DFT results

[DD-r²SCANH] Cs3Li3P2 (space group #166), at the lattice parameters of Cs3Li3As2: calculated band gap = 2.4 eV
[DFT-PBEsol] GdPd2In (space group Fm-3m), +1% biaxial strain in the (001) plane: lowest optical-branch frequency at the BZ center (negative for an imaginary mode) = 70.51 cm^-1
[HLE16] potassium niobate (space group #99), ε_[001] = +2%, uniaxial: mean high-frequency relative permittivity = 5.247, polarization-averaged long-wavelength refractive index = 2.291, linear birefringence (e-ray index minus o-ray index) = -0.423 [experiment: unstrained KNbO3 (Amm2): electronic permittivity = 4.69, refractive index = 2.3, size of the birefringence = 0.1478 (single crystal)]
[DFT (r2SCAN)] Ba2Cu2STeSe (space group #8), +2% (001) biaxial strain, out-of-plane dimension fixed: lowest optical-branch frequency at the BZ center (negative for an imaginary mode) = 26.95 cm^-1
[vdW-DF2] RuNiZnGa (space group #216): lowest optical-branch frequency at the BZ center (negative for an imaginary mode) = 148.6 cm^-1
[DFT-PBEsol] CaEu5Zn4Ga2 (space group #139): average volume per atom = 24 Å^3/atom
[DFT (r2SCAN)] Cu9Sn2Rh (space group #71): E_form = 0.0 eV per atom
[PET-MAD-S 1.6 (machine-learned potential)] NbMo2Si6 (space group #21) (remark: without LO-TO splitting): highest optical phonon frequency at Γ = 413 cm^-1
[DFT (LDA)] Cr2IrRh (space group #123): calculated band gap = 0.0 eV
[DFT-PBEsol] Mn5SSe3Te (space group R3m), on the lattice of Zn5SSe3Te: magnetic moment = 2.2 μB per atom
[hybrid DFT (HSE06)] ilmenite nickel titanate (space group #148), ε_[1-100] = +3%, uniaxial (remark: not the ground state; without LO-TO splitting): highest optical phonon frequency at Γ = 714 cm^-1 [experiment: unstrained NiTiO3 (R-3): highest zone-centre phonon = 705 cm⁻¹ (powder, Raman spectroscopy)]
[AM05] ScTiNbAu (space group #99) (remark: doubtful: it includes the strain energy of another functional's geometry): E_form = -0.2 eV per atom
[DFT-PBEsol] CaC2-type barium peroxide, +3% [001]/[110] shear strain (remark: without LO-TO splitting): highest optical phonon frequency at Γ = 920 cm^-1 [experiment: unstrained BaO2 (I4/mmm): highest zone-centre phonon = 843 cm⁻¹ (powder, Raman)]
[rVV10] PtSeTe (space group #164): calculated band gap = 0.0 eV
[DFT (LDA)] Sc2CdGa (space group #225): average volume per atom = 19 Å^3/atom
[HISS+SOC] CaYAgSe3 (space group #63), at the lattice parameters of SrYAgSe3: calculated band gap = 2.4 eV
[DFT (r2SCAN)] Na2ZnGeSe4 (space group #7): polycrystalline shear modulus in the Voigt-Reuss-Hill approximation = 8.82 GPa, isotropic Young's modulus in the Voigt–Reuss–Hill (VRH) scheme = 23.16 GPa, maximum zone-centre phonon frequency ω_max of the modelled cell = 293.4 cm^-1, Voigt-Reuss-Hill Poisson ratio ν_VRH = 0.313, longitudinal wave velocity of the polycrystalline aggregate = 2.880 km s⁻¹, S-wave velocity of the polycrystalline material = 1.502 km s⁻¹
[DFT (r2SCAN)] Cs2HgGeSe4 (space group #121), -3.6% [110] uniaxial strain, lateral dimensions fixed: calculated band gap = 1.9 eV
[M06-HF] In2AlN3 (space group P3m1): calculated direct gap E_g,dir = 7.542 eV
[MEAM (force field)] Cr2Mn (space group #63), ε_biax = +1.6% in the (010) plane: average volume per atom = 12 Å^3/atom
[r²SCAN+SOC] LaYH4 (space group #123), superlattice period 1 + 1: density of states N(E) averaged over approximately E_F ± 0.4 eV = 0.266 states/eV per atom, directionally averaged bare plasma frequency = 3.988 eV, Drude ħω_p (ab-plane component) = 3.965 eV, unscreened plasma frequency along c = 4.035 eV, mean ρ_0 × λ over crystal directions = 17.45 10⁻¹⁶ Ω m², ρλ perpendicular to the c-axis = 17.23 10⁻¹⁶ Ω m²
[DFT (r2SCAN)] SrCdH2O2F2 (space group #6) (remark: without LO-TO splitting): highest optical phonon frequency at Γ = 3598 cm^-1
[DFT-PBEsol] Hg2SnTe2Se2 (space group #3), under an applied pressure of 6 GPa: lowest optical-branch frequency at the BZ center (negative for an imaginary mode) = 20.21 cm^-1
[LDA (VWN)] bismuth trifluoride (space group #63): calculated band gap = 4.8 eV